{"compound": "Cs2LiIrC6N6", "space_group": "Fm-3m", "system": "(001)-plane biaxial strain: +2.4%", "method": "MACE-MPA-0 (machine-learned potential)", "volume [Å³ per atom]": 20.4, "expt.": "unstrained Cs2LiIrC6N6 (Fm-3m): volume = 19.25 Å³/atom (diffraction)"}
{"compound": "SnSe2", "space_group": "Ibam", "method": "LDA", "theoretical minimum direct band gap [eV]": 1.352, "expt.": "SnSe2 (P-3m1): smallest direct gap = 1.62 eV (optical measurement)"}